Calculated properties

r2SCAN run on CsTa14W2Si16N40 [Amm2] finished: energy of formation = -1.23 eV per atom
r2SCAN+rVV10 run on Ba2Ir [P6_3/mmc] finished: energy of formation = 0.02 eV per atom
r2SCAN run on MgSc4Al6O16 [C2/m] finished: energy of formation = -3.46 eV per atom
HSE06 run on CaCu2TiO4 [P2/c] finished: energy of formation = -2.19 eV per atom
PBEsol run on Sc2Mg2Zr2Nb4CuAl9 [R-3m] finished: energy of formation = -0.34 eV per atom
r2SCAN+rVV10 run on CrICl [Pmmn] finished: energy of formation = -0.97 eV per atom
r2SCAN run on Ca2Th2Ge3 [P2_13], spin-restricted finished: energy of formation = -0.75 eV per atom
r2SCAN run on Ga12BiAs11 [P3m1] finished: energy of formation = -0.40 eV per atom
r2SCAN+D4 run on AuBi4Te2 [R3m] finished: energy of formation = -0.06 eV per atom
r2SCAN run on Sr3CaPt2 [C2/m] finished: energy of formation = -0.72 eV per atom
r2SCAN run on indium(III) molybdate [C2/c] finished: energy of formation = -1.99 eV per atom
HSE06 run on CaB2C2 [Pbam] finished: energy of formation = -0.27 eV per atom
vdW-DF3-opt2 run on Tl2Ge7S8 [P2_1/c] finished: energy of formation = -0.32 eV per atom
r2SCAN run on PdPtIn2 [Cmcm] finished: energy of formation = -0.54 eV per atom
r2SCAN run on lutetium vanadate [P2_1/c], spin-restricted finished: energy of formation = -3.15 eV per atom
PBEsol run on pyrochlore yttrium dititanate [Fd-3m] finished: energy of formation = -3.43 eV per atom [lab value: formation enthalpy = -3874 kJ/mol, or -3.65 eV/atom (298 K)]
r2SCAN+U run on MnFeVSb2(PO4)6 [R3] finished: energy of formation = -2.25 eV per atom
r2SCAN+rVV10 run on CsYAl2Sb2Te2 [P-3m1] finished: energy of formation = -0.84 eV per atom
HSE06 run on lautite (CuAsS) finished: energy of formation = -0.26 eV per atom [lab value: formation enthalpy = -0.222 eV per atom (at 298 K, by electromotive force measurements)]
r2SCAN run on SmAgS2 [Pnma] finished: energy of formation = -1.55 eV per atom
r2SCAN run on YRh2 [P6_3/mmc] finished: energy of formation = -0.76 eV per atom [lab value: YRh2 (Fd-3m): formation enthalpy = -196 kJ/mol (by direct-synthesis calorimetry)]
r2SCANh run on Ni2Pd5O12 [P2/m] finished: energy of formation = -0.58 eV per atom
r2SCANh run on ScAl3C3 [P6_3/mmc] finished: energy of formation = -0.51 eV per atom
HSE06 run on KLiMgSiTe4 [I-4] finished: energy of formation = -0.79 eV per atom